Simulation summary

We ran GFN1-xTB (tight binding) on Pb$_{4}$SnSe$_{4}$Te (R3m) and found that its V/N is 25.9 Å³ per atom. When HfTa$_{2}$S$_{2}$Se$_{4}$ (P3m1) is calculated with r²SCAN+D3(BJ), the V/N is 22.7 Å³ per atom. We ran GGA-PBEsol on VFeCoGe (P4mm) and found that its V/N is 11.6 Å³ per atom. We ran GGA-PBEsol on Mg$_{3}$HgZn$_{2}$S$_{6}$ (Cm) and found that its V/N is 21.8 Å³ per atom. We ran rev-vdW-DF2 on ordered Hf$_{0.75}$Ti$_{0.25}$Se$_{1.25}$Te$_{0.75}$ (P3m1) (+1.6% axial strain in the [1$\bar{1}$00] direction) and found that its V/N is 26.1 Å³ per atom. We ran GGA-PBEsol on Ti$_{2}$CoPd$_{2}$Si$_{4}$ (P$\bar{3}$m1) (+0.8% axial strain in the [11$\bar{2}$0] direction) and found that its V/N is 15.3 Å³ per atom. As measured, unstrained WSe2 (P63/mmc) has a volume of 20.26 Å³/atom (diffraction). When WSe2 (P-6m2) (+1.5% biaxial strain in the (0001) plane) is calculated with r²SCAN+D3(BJ), the V/N is 21.7 Å³ per atom. We ran r²SCAN on BaFePdP$_{2}$ (F222) and found that its V/N is 20.3 Å³ per atom. We ran DFT-LDA on CI$_{4}$ (C2/c) (8 GPa) and found that its V/N is 25.7 Å³ per atom. When ordered LaTa$_{0.5}$Nb$_{0.5}$O$_{4}$ (C2) (+1.6% biaxial strain parallel to (100)) is calculated with GGA-PBEsol, the V/N is 13.8 Å³ per atom. When C12H6Se6 (C2/c) at ambient pressure is measured, the volume is 16.01 Å³/atom (295 K, diffraction). When C12H6Se6 (C2/c) (at 2 GPa) is calculated with r²SCAN+D4, the V/N is 13.3 Å³ per atom. When Cu$_{7}$Au$_{2}$ (P$\bar{3}$1m) is calculated with r²SCAN, the V/N is 13.2 Å³ per atom. When IrZn$_{2}$Cu$_{4}$ (R3m) is calculated with r²SCAN, the V/N is 12.7 Å³ per atom. We ran r²SCAN on CaBi$_{2}$TiO$_{6}$ (R3) (8 GPa) and found that its V/N is 13.1 Å³ per atom. We ran r²SCAN on KAuPSe$_{3}$ (C2/m) (-1.2% axial strain in the [100] direction) and found that its V/N is 27.6 Å³ per atom. When Nb2Re2S7Te (Pm) is calculated with DFT-LDA, the V/N is 18.2 Å³ per atom. When MgCoPI (Pmm2) is calculated with MACE-MPA-0 (machine-learned potential), the V/N is 24.5 Å³ per atom. When SmAgTe$_{2}$ (R$\bar{3}$m) is calculated with PET-OMat-S (machine-learned potential), the V/N is 30.4 Å³ per atom. When In2GaAlO4 (I-4) is calculated with GGA-PBEsol, the V/N is 15.1 Å³ per atom. In the lab, TiSi2 (Fddd) shows a volume of 14.14 Å³/atom (diffraction). We ran GGA-PBEsol on hexagonal C40 TiSi$_{2}$ and found that its V/N is 13.8 Å³ per atom. When MnAl$_{2}$TiO$_{6}$ (R3) (+1% biaxial strain parallel to (0001)) is calculated with HSE (remark: not the ground state), the V/N is 9.6 Å³ per atom. We ran r²SCAN+rVV10 on TiSn$_{3}$S$_{7}$Te (P3m1) (+1.2% axial strain in the [11$\bar{2}$0] direction) and found that its V/N is 23.4 Å³ per atom. We ran EAM (force field) on PtAg (R-3m) and found that its V/N is 15.7 Å³ per atom. When LiLuRhSb (F$\bar{4}$3m) is calculated with BLYP, the V/N is 18.7 Å³ per atom.